First-principles data

With DFT-PBEsol, we obtain for Al2AsSb (space group F-43m) a cell volume per atom of 26 Å³/atom.
With DFT-r2SCAN, we obtain for SnGe2SiO8 (space group #47) a mass density of 6.026 g/cm3, a mean distance to the closest neighbouring atom of 1.863 Å, a lattice parameter a of 5.835 Å, a b lattice parameter of 6.232 Å and a c-axis length of 6.367 Å.
With DFT-PBE, we obtain for B2 IrAl (space group Pm-3m) (at 8 GPa) a cell volume per atom of 13 Å³/atom.
With DFT-PBEsol, we obtain for SnGeSe4 (space group P21/c) an enthalpy of formation of -0.2 eV/atom.
With PET-MAD-S 1.6+D3(BJ) (machine-learned potential), we obtain for MgZnSi2N4 (space group Pc) (+2% biaxial strain in the (001) plane, other dimensions held) an energy relative to the unstrained structure of 10.92 meV per atom and an avg. in-plane stress (+ = tension) of 8.197 GPa.
Calculations on Ba2SrSi6N2O12 (space group #143) (under 3 GPa) with DFT-r2SCAN yield a dilatation ΔV/V of -3.640 %.
Calculations on LaYAl2O6 (space group #155) with LAK yield a conduction-band effective mass of 1.16 m₀.
With rev-vdW-DF2, we obtain for GeHfCSn (space group #160) a mass density of 7.592 g/cm3, a mean distance to the closest neighbouring atom of 2.320 Å, a lattice parameter a of 3.721 Å, a c-axis length of 20.89 Å and an average Hf-site bond length (3 nearest neighbors) of 2.210 Å.
With DFT-PBE, we obtain for Lu2VCrO6 (space group #123) a cell volume per atom of 11 Å³/atom.
Calculations on WAl3 (space group #139) with RPBE+SOC yield a calculated Eg of 0.0 eV.
With MACE-MPA-0 (machine-learned potential), we obtain for CsYO2 (space group #194) an enthalpy of formation of -2.7 eV/atom.
Calculations on body-centered cubic titanium with LAK yield a N(E) within ~0.2 eV of EF of 1.038 states/eV per atom, an average vF of 3.481 10⁵ m/s, a spin polarization around the Fermi energy of 11.70 %, a single-crystal elastic constant C11 of 122.1 GPa, a single-crystal elastic constant C12 of 80.23 GPa and a single-crystal elastic constant C44 of -16.24 GPa.
With DFT-PBEsol, we obtain for HfGeO4 (hafnium germanate) (space group #65) a lowest zone-centre optic mode frequency (negative when imaginary) of 132.1 cm⁻¹.
Calculations on G-phase Ti6Ni7Al16 with DFT-PBE yield a lattice parameter a of 11.81 Å.
Calculations on WMoNi2 (space group #25) (under biaxial strain of -0.8% in the (100) plane) with LAK yield a cell volume per atom of 13 Å³/atom.
Calculations on a sheet of GaGe2SbS5 (on the lattice of ScGe2SbS5) with DFT-r2SCAN yield a mean distance to the closest neighbouring atom of 2.612 Å, a height difference Δz between the highest and lowest atoms of 12.15 Å and an average Ga-site bond length (6 nearest neighbors) of 2.601 Å.
With HSE06@PBE, we obtain for GeSi3C4 (space group #156) (under biaxial strain of +0.75% in the (0001) plane) a calculated Eg^dir of 4.335 eV.
As measured, unstrained CsSnIBr2 (alloy, Pm-3m) has a band gap of 1.65 eV (optical absorption onset). With B3LYP, we obtain for CsSnIBr2 perovskite (space group #123) ([110] axis strained by +2%, remaining dimensions unchanged) a calculated Eg^dir of 1.630 eV.
Calculations on MgCdZn2O4 (space group #38) with PET-OMat-S (machine-learned potential) yield a cell volume per atom of 14 Å³/atom.
With vdW-DF, we obtain for SnMoSe4 (space group #156) (remark: doubtful) a N(E) within ~0.2 eV of EF of 0.462 states/eV per atom.
Calculations on cubic CsO4Cl (space group #216) (+1% [110] uniaxial strain) with DFT (LDA) yield a conduction-band effective mass of 0.58 m₀.
Calculations on a nanosheet of FeSe (iron selenide) (ε_biax = -0.8% in plane) with DFT-PBE (remark: doubtful) yield a N(E) within ~0.2 eV of EF of 0.700 states/eV per atom, an energy relative to the unstrained structure of 1.236 meV per atom and an average in-plane stress σ2D (+ tensile, − compressive) of -0.646 N/m.
With DFT-PBE, we obtain for CoAg2Al (space group #156) (ferromagnetic (0001) sheets with alternating magnetization) a N(E) within ~0.4 eV of EF of 0.660 states/eV per atom, a maximum site-projected spin moment of 1.259 Bohr magnetons and a total energy with respect to the ferromagnetically initialised solution of -1.34 meV per Co atom.
Calculations on Cs2SiF6 (cesium hexafluorosilicate) (space group #225) (+1% [111] uniaxial strain) with DFT-PBEsol yield a static dielectric constant ε0 of 6.
Calculations on CaC2-type barium peroxide with HSE06@PBE yield a calculated Eg^dir of 3.895 eV.
Calculations on TaVN2 (space group Amm2) with MACE-MPA-0 (machine-learned potential) yield a lowest zone-centre optic mode frequency (negative when imaginary) of 92.18 cm⁻¹.
Calculations on CuPt-type InGaAs2 with DFT-PBE yield a mass density of 5.200 g/cm3, a mean distance to the closest neighbouring atom of 2.539 Å, a lattice parameter a of 4.223 Å, a c-axis length of 20.74 Å and an average As-site bond length (4 nearest neighbors) of 2.590 Å.
Calculations on Sn4ZnTe5 (space group #139) with PET-OMAD-S (machine-learned potential) yield a single-crystal elastic constant C44 of 9.94 GPa, a Poisson's ratio νH in the Hill approximation of 0.298, a vL (polycrystal) of 3.298 km s⁻¹, a polycrystalline transverse sound velocity of 1.768 km s⁻¹ and a θD from the mean sound velocity of 190.6 K.
Calculations on IrCu (space group #123) with r²SCAN+rVV10 yield an enthalpy of formation of 0.3 eV/atom.
Calculations on rhombohedral perovskite BiAlO3 (under biaxial strain of +2% in the (0001) plane) with DFT-r2SCAN yield a calculated Eg^dir of 3.502 eV.
With DFT-PBEsol, we obtain for wurtzite gallium nitride (space group #186) ((11-20)-plane biaxial strain: +3%, cell clamped out of plane) (remark: doubtful) an avg. in-plane stress (+ = tension) of 11.91 GPa.
With PBE+D3(BJ), we obtain for Mg10TlAl (space group #5) (using the Mg10TlIn cell parameters) a N(E) within ~0.4 eV of EF of 0.360 states/eV per atom.